1. Pb3Se4 in Pbam: TPSS spectral reflectance at 589 nm 34.18 %, RI at 589 nm 3.607, extinction coefficient at 589 nm 0.833, RI at 193 nm 0.935, extinction coefficient at 193 nm 1.805
2. Al7PAs2Sb4 in R3m, at 6 GPa: r²SCAN mean atomic volume 24 Å^3/atom
3. γ′-Ni3Al, under biaxial strain of -2% in the (001) plane: HSE06 calculated band-gap energy 0.0 eV [measured: unstrained Ni3Al (Cu3Au type, Pm-3m): band gap = 0 eV (a metal, no gap)]
4. Ta2IrO6 in P-3m1: LDA formation energy from the elements -2.4 eV/atom
5. Li3BiS4 in I4/mmm: HSE06 average DOS within approximately ±0.2 eV of the Fermi level 0.456 states/eV per atom
6. Y2Si2Se7 in C2/m: MACE-MPA-0 (machine-learned potential) mean atomic volume 29 Å^3/atom
7. K2BaSiSe4 in I-42m: MACE-MPA-0 (machine-learned potential) formation energy from the elements -1.2 eV/atom
8. NaAlS2 in R-3m: AFQMC atomisation energy per atom 3.825 eV/atom
9. LaO2 in Fm-3m: rSCAN formation energy from the elements -2.9 eV/atom
10. NaLi2Ba3SbBi2 in Amm2: r²SCANh calculated band-gap energy 1.4 eV
11. epsilon-FeSi in P213, uniaxially strained by +1.5% along [110]: HSE06 calculated Eg (direct) 1.517 eV, E_strain 3.170 meV atom⁻¹, axial stress under uniaxial loading (tensile positive) 6.537 GPa [measured: unstrained FeSi (P213): smallest direct gap = 0.08 eV (single crystal, 4.2 K, infrared reflectivity and THz spectroscopy)]
12. LaPtSn in F-43m: GGA-PBEsol ρ 9.618 g/cm³, mean nearest-neighbour (NN) spacing 2.939 Å, unit-cell edge length a 6.787 Å, average nearest-neighbor distance at the 4-coordinate La site 2.939 Å
13. Sc3CoPt2 in P4/mmm, under biaxial strain of -1.5% in the (001) plane: GGA-PBEsol average DOS within approximately ±0.2 eV of the Fermi level 0.559 states/eV per atom, E_MAE (easy axis > 0) -0.005 meV atom⁻¹, volumetric magnetocrystalline anisotropy Kmc (positive for easy axis, negative for easy plane) -0.047 MJ/m³, orbital magnetic moment μL of the most magnetic species 0.036 μ_B, E_strain 4.206 meV atom⁻¹, average in-plane normal stress (+ tensile, − compressive) -2.345 GPa
14. NbCr8 in I4/mmm: LDA (remark: doubtful: it includes the strain energy of another functional's geometry) formation energy from the elements 0.1 eV/atom
15. Ni3Fe in Pmmn, under biaxial strain of -3% in the (001) plane: GGA-PBEsol (remark: doubtful: the average over energy may be far from the value at the Fermi level itself, and can even change the other way) average DOS within approximately ±0.2 eV of the Fermi level 0.781 states/eV per atom
16. IrBO3 in R-3c: r²SCAN mean atomic volume 9 Å^3/atom
17. SrCuCrS3 in P21/m, spins 90° spiral: GGA-PBEsol mean nearest-neighbour (NN) spacing 2.419 Å
18. In2GaSe2S in P3m1: SevenNet-l3i5+D3(BJ) (machine-learned potential) bulk elastic modulus 32 GPa
19. ordered Ga0.5Al0.5Ni in Fm-3m: RPA@PBEsol (remark: doubtful: it includes the strain energy of another functional's geometry) formation energy from the elements -0.5 eV/atom
20. NiAu3 in I4/mmm: revTPSS average Fermi velocity 5.176 10⁵ m/s
21. Mg2HfGeO6 in R3, uniaxial [0001] strain of +3.6%, laterally clamped: WC orientationally averaged effective hole mass (harmonic average) 1.528 m₀
22. Ir7RhNi2 in P3m1: v2-sregTM average DOS within approximately ±0.2 eV of the Fermi level 1.370 states/eV per atom
23. Sr2OTe in P4/nmm: GGA-PBEsol electron effective mass m* 0.34 m₀
24. Ba2CuNi3P8 in P-4m2: SevenNet-l3i5 (machine-learned potential) formation energy from the elements -0.6 eV/atom
25. TlCu2InCl6 in R-3, uniaxially strained by -0.75% along [11-20]: HSE06 unit-cell edge length a 6.738 Å, c 21.87 Å, ρ 3.837 g/cm³, mean nearest-neighbour (NN) spacing 2.385 Å, shortest bond length from Cl to its first coordination sphere 2.255 Å, d_max from Cl to its first coordination shell 2.261 Å
26. YSbS in P4/nmm: TASK average DOS within approximately ±0.4 eV of the Fermi level 0.058 states/eV per atom
27. Co2WGe3 in P-4m2: SCAN+rVV10 mean atomic volume 14 Å^3/atom
28. Co5Ni2Si2Ge2 in P3m1: r²SCAN unit-cell edge length a 3.863 Å, c 9.937 Å, ρ 7.934 g/cm³, mean nearest-neighbour (NN) spacing 2.319 Å
29. Ba4AsTe2Br in I4/mmm: WC mean atomic volume 40 Å^3/atom
30. WFeB2 in Pnma: GGA-PBEsol mean atomic volume 9 Å^3/atom
31. MoMnAs in P-43m, uniaxially strained by +0.75% along [110]: r²SCAN average DOS within approximately ±0.4 eV of the Fermi level 0.400 states/eV per atom, E_strain 0.521 meV atom⁻¹, axial stress under uniaxial loading (tensile positive) 1.454 GPa
32. Hf2CSe in P63/mmc: PET-MAD-S 1.6 (machine-learned potential) mean atomic volume 16 Å^3/atom